Calculated properties

crystal & space group & system & functional & remark & result & observed \\
\hline
rhombohedral calcium bismuth sulfide CaBi$_2$S$_4$ & R$\bar{3}$m & - & LDA (VWN) & - & m$_e$* 0.26 m_0 & - \\
orthorhombic Sc$_4$CSeS$_2$ & F222 & - & GGA-PBEsol & - & atomic volume 16.8 Å3/atom & - \\
monoclinic As$_2$Se$_5$ & C2/m & - & LDA & - & mean density of states in a window of roughly ±0.2 eV centred on E$_F$ 0.074 states/eV per atom & - \\
tetragonal lanthanum iridium platinum silicide LaIrPtSi$_2$ & P4/nmm & - & GGA-PBEsol & - & ΔH$_f$ -1.15 eV/atom & - \\
monoclinic FeSO$_4$ & C2/c & - & GGA-PBEsol & - & ΔH$_f$ -1.23 eV/atom & FeSO4 (phase not stated): formation enthalpy = -928 kJ/mol (298 K) \\
trigonal intermetallic RuCo$_2$NiAl$_2$ & P3m1 & at a pressure of 7.5 GPa & r2SCAN+SOC & - & calculated band gap 0.00 eV & - \\
TaTi5Co2 & P-4m2 & - & PET-OMat-S (machine-learned potential) & doubtful: the cell is unstable against strain in DFT & c$_{44}$ 29.44 GPa; polycrystalline Poisson's ratio ν (Hill average) 0.395; longitudinal wave speed c$_L$ in a polycrystal 4.983 km/s; shear sound speed (polycrystalline) 2.074 km/s; Debye temperature derived from elastic moduli 282.9 K & - \\
hexagonal cesium lead antimonide CsPbSb & P6$_3$mc & - & vdW-DF-C09 & - & ΔH$_f$ -0.43 eV/atom & - \\
monoclinic VTaSi$_6$C$_8$ & Pm & under uniaxial strain of -3% in the [100] direction & MACE-MPA-0 (machine-learned potential) & - & atomic volume 10.9 Å3/atom & - \\
rhombohedral calcium rhodium fluoride CaRhF$_6$ & R$\bar{3}$m & - & r²SCAN & - & ΔH$_f$ -2.62 eV/atom & - \\
tetragonal intermetallic TaRhAl$_5$ & P4/mmm & - & GGA-PBEsol & - & atomic volume 16.0 Å3/atom & - \\
tetragonal intermetallic PdLi$_8$ & I4/mmm & - & MACE-MPA-0 (machine-learned potential) & without LO-TO splitting & top zone-centre optical mode 356 cm⁻¹ & - \\
Ac2SeTeCl2 & P-3m1 & - & SevenNet-l3i5 (machine-learned potential) & - & frequency of the lowest Γ-point optical mode (negative values denote imaginary frequencies) 21.92 cm⁻¹ & - \\
NiAs-type NbS & - & - & HSE12s & - & atomic volume 15.2 Å3/atom & volume = 15.42 Å³/atom (diffraction) \\
tetragonal intermetallic Nb$_5$MnPt$_4$ & P4/mmm & - & HISS & - & atomic volume 15.6 Å3/atom & - \\
cubic ordered GaAs$_{0.75}$Sb$_{0.25}$ & P$\bar{4}$3m & - & GFN1-xTB (tight binding) & - & VRH shear modulus G 25.19 GPa; Young's modulus E in the Hill approximation 65.87 GPa; c$_{11}$ 81.37 GPa; c$_{12}$ 44.79 GPa; c$_{44}$ 31.22 GPa; polycrystalline Poisson's ratio ν (Hill average) 0.307 & - \\
Tl2NaSmCl6 & Fm-3m & - & r²SCAN & - & atomic volume 30.1 Å3/atom & - \\
C4H11NO2Te & Pmn21 & - & rVV10 & - & ΔH$_f$ -0.25 eV/atom & - \\
chalcopyrite MgSiN$_2$ & - & (001) biaxial strain, ε = +1.2% & LAK & - & atomic volume 10.7 Å3/atom & - \\
CoNi2Pd3 & R32 & - & PBEsol+DMFT & - & maximum long-time d-shell magnetic moment in the paramagnetic phase 1.826 Bohr magnetons; largest unscreened (instantaneous) d-shell local moment 1.968 Bohr magnetons & - \\
MnRu2In3 & P4/mmm & - & LDA & - & bulk modulus B 161 GPa & - \\
rhombohedral ZnCaSeTe & R3m & - & GGA-PBEsol & - & atomic volume 30.7 Å3/atom & - \\
tetragonal intermetallic Nb$_3$MoRu$_2$ & P4/mmm & (001) biaxial strain, ε = -2% & LDA & - & mean density of states in a window of roughly ±0.2 eV centred on E$_F$ 0.822 states/eV per atom & - \\
rhombohedral bismuth gallium iron oxide BiGa$_2$FeO$_6$ & R3 & - & evGW@r2SCAN & not the ground state & calculated band gap 3.85 eV & - \\